Calculated properties

| crystal | symmetry | case | theory | result | experiment |
|---|---|---|---|---|---|
| WZ indium phosphide | - | under uniaxial strain of +1.6% in the [1-100] direction | r2SCAN | volume 26 Å³/atom | unstrained InP (F-43m): volume 25.41 Å³/atom (diffraction) |
| β-gallium oxide | - | under biaxial strain of +4.5% in the (001) plane, other dimensions fixed | revPBE | calculated smallest direct gap 1.570 eV | unstrained Ga2O3 (β, C2/m): smallest direct gap 4.9 eV (ARPES) |
| Hg4SnSe4Te | R3m, No. 160 | - | PBEsol | formation energy -0.3 eV/atom | - |
| TaSiC2 | P3m1, No. 156 | ε_biax = -2.4% in the (0001) plane | PET-OMat-S (machine-learned potential) | energy relative to the unstrained cell 18.51 meV/atom; mean in-plane stress, positive in tension -10.37 GPa | - |